Computed values

* ordered Ga0.25Al1.75NAs (space group R3m, #160): r2SCAN volumetric mass density 3.968 g/cm^3, mean nearest-neighbour (NN) spacing 2.083 Å, length of lattice vector a 3.536 Å, lattice parameter c 71.22 Å, avg. NN distance at the As site (4 neighbors) 2.343 Å
* ZnPdCuSn (space group I-4m2): r2SCAN volumetric mass density 9.540 g/cm^3, mean nearest-neighbour (NN) spacing 2.752 Å, length of lattice vector a 3.892 Å, lattice parameter c 8.138 Å, avg. NN distance at the Zn site (12 neighbors) 2.794 Å
* Mg2AuCu3 (space group R-3m, #166): r2SCAN volumetric mass density 7.952 g/cm^3, mean nearest-neighbour (NN) spacing 2.634 Å, length of lattice vector a 4.935 Å, lattice parameter c 12.96 Å, avg. NN distance at the Au site (12 neighbors) 2.748 Å
* Mn5Fe3N2 (space group I4/mmm, #139): r2SCAN volumetric mass density 6.578 g/cm^3, mean nearest-neighbour (NN) spacing 2.110 Å, length of lattice vector a 5.524 Å, lattice parameter c 7.780 Å, mean interatomic distance between manganese and its 2 nearest neighbouring atoms 1.951 Å, mean interatomic distance between iron and its 2 nearest neighbouring atoms 2.486 Å
* InGa4AlP6 (space group P3m1, #156): r2SCAN volumetric mass density 3.962 g/cm^3, mean nearest-neighbour (NN) spacing 2.380 Å, length of lattice vector a 3.897 Å, lattice parameter c 19.33 Å, avg. NN distance at the P site (4 neighbors) 2.398 Å
* Ti6PtAs2 (space group P-62m, #189): r2SCAN volumetric mass density 7.159 g/cm^3, mean nearest-neighbour (NN) spacing 2.612 Å, length of lattice vector a 7.033 Å, lattice parameter c 3.423 Å, avg. NN distance at the Pt site (6 neighbors) 2.523 Å
* PbHg3S4 (space group I-42m, #121): HSE06 volumetric mass density 6.913 g/cm^3, mean nearest-neighbour (NN) spacing 2.603 Å, length of lattice vector a 6.101 Å, lattice parameter c 12.10 Å, avg. NN distance at the Pb site (4 neighbors) 2.831 Å
* Co2FeCu7 (space group Pm, #6): PBEsol volumetric mass density 9.240 g/cm^3, mean nearest-neighbour (NN) spacing 2.463 Å, length of lattice vector a 4.348 Å, cell length b 2.495 Å, lattice parameter c 10.35 Å, angle β between the conventional lattice vectors a and c 98.12 degrees
* Cs2KAuF6 (space group Fm-3m, #225): r2SCAN volumetric mass density 5.126 g/cm^3, mean nearest-neighbour (NN) spacing 2.395 Å, length of lattice vector a 9.275 Å, avg. NN distance at the Au site (6 neighbors) 2.123 Å
* KRbCdZn2Se4 (space group Cm, #8): r2SCAN volumetric mass density 4.707 g/cm^3, mean nearest-neighbour (NN) spacing 2.707 Å, length of lattice vector a 16.20 Å, cell length b 4.039 Å, lattice parameter c 7.789 Å, angle β between the conventional lattice vectors a and c 108.9 degrees
* HfTaPtSe6 (space group P3m1): r2SCAN+rVV10 volumetric mass density 8.193 g/cm^3, mean nearest-neighbour (NN) spacing 2.590 Å, length of lattice vector a 3.651 Å, lattice parameter c 18.05 Å, avg. NN distance at the Ta site (6 neighbors) 2.625 Å
* Cd2YSnN (space group P4/mmm, #123): PBEsol volumetric mass density 7.487 g/cm^3, mean nearest-neighbour (NN) spacing 2.502 Å, length of lattice vector a 4.613 Å, lattice parameter c 4.652 Å, avg. NN distance at the Cd site (2 neighbors) 2.307 Å
* cubic Laves phase TiCr2: r2SCAN volumetric mass density 6.352 g/cm^3, mean nearest-neighbour (NN) spacing 2.551 Å, length of lattice vector a 6.823 Å, avg. NN distance at the Ti site (16 neighbors) 2.860 Å [observed: a = 6.939 Å (polycrystal, Powder X-ray diffraction with Si standard)]
* TiO2 (space group P3221, #154): r2SCAN volumetric mass density 2.234 g/cm^3, mean nearest-neighbour (NN) spacing 1.812 Å, length of lattice vector a 5.720 Å, lattice parameter c 6.285 Å, mean interatomic distance between titanium and its 4 nearest neighbouring atoms 1.812 Å [observed: TiO2 (phase not stated): density 4.26 g/cm³]
* ordered Mg0.5Cd0.5Se (space group Pmc21, #26): r2SCAN volumetric mass density 4.446 g/cm^3, mean nearest-neighbour (NN) spacing 2.592 Å, length of lattice vector a 4.282 Å, cell length b 7.389 Å, lattice parameter c 6.956 Å, shortest interatomic distance involving Cd 2.656 Å
* HfTaAg (space group P4/nmm, #129): r2SCAN volumetric mass density 13.74 g/cm^3, mean nearest-neighbour (NN) spacing 2.863 Å, length of lattice vector a 3.414 Å, lattice parameter c 9.686 Å, avg. NN distance at the Hf site (14 neighbors) 3.107 Å
* Rb2Na2TiTe4 (space group C222, #21): HSE06 volumetric mass density 3.357 g/cm^3, mean nearest-neighbour (NN) spacing 2.974 Å, length of lattice vector a 7.153 Å, cell length b 14.86 Å, lattice parameter c 7.214 Å, avg. NN distance at the Rb site (14 neighbors) 4.312 Å
* Mg2LaHgP3 (space group P63/mmc, #194): r2SCAN volumetric mass density 4.736 g/cm^3, mean nearest-neighbour (NN) spacing 2.630 Å, length of lattice vector a 4.270 Å, lattice parameter c 21.37 Å, avg. NN distance at the Hg site (3 neighbors) 2.465 Å
* CuO (space group P42/mmc, #131): r2SCAN volumetric mass density 6.125 g/cm^3, mean nearest-neighbour (NN) spacing 1.936 Å, length of lattice vector a 2.897 Å, lattice parameter c 5.139 Å, avg. NN distance at the Cu site (4 neighbors) 1.936 Å [observed: CuO (C2/c): density 6.4 g/cm³ (293 to 298 K)]
* RbVOBr3Cl (space group P1, #1): PBEsol volumetric mass density 3.687 g/cm^3, mean nearest-neighbour (NN) spacing 2.284 Å, length of lattice vector a 4.626 Å, cell length b 6.503 Å, lattice parameter c 7.246 Å, mean Br NN distance 2.429 Å
* IrAsTe (space group P213): r2SCAN volumetric mass density 10.98 g/cm^3, mean nearest-neighbour (NN) spacing 2.551 Å, length of lattice vector a 6.204 Å, avg. NN distance at the As site (4 neighbors) 2.543 Å [observed: IrAsTe (pyrite-type derivative): density 11.19 g/cm³ (298 K, X-ray density)]
* Tl2KGaF6 (space group Fm-3m, #225): HSE06 volumetric mass density 5.954 g/cm^3, mean nearest-neighbour (NN) spacing 2.221 Å, length of lattice vector a 8.898 Å, avg. NN distance at the Tl site (12 neighbors) 3.162 Å
* MoMn5 (space group C2/m, #12): PBEsol volumetric mass density 8.954 g/cm^3, mean nearest-neighbour (NN) spacing 2.417 Å, length of lattice vector a 8.681 Å, cell length b 3.026 Å, lattice parameter c 5.501 Å, angle β between the conventional lattice vectors a and c 107.9 degrees
* Na2GeClBr3 (space group Immm, #71): HSE06 volumetric mass density 3.019 g/cm^3, mean nearest-neighbour (NN) spacing 2.717 Å, length of lattice vector a 5.161 Å, cell length b 5.457 Å, lattice parameter c 15.38 Å, avg. NN distance at the Na site (9 neighbors) 3.516 Å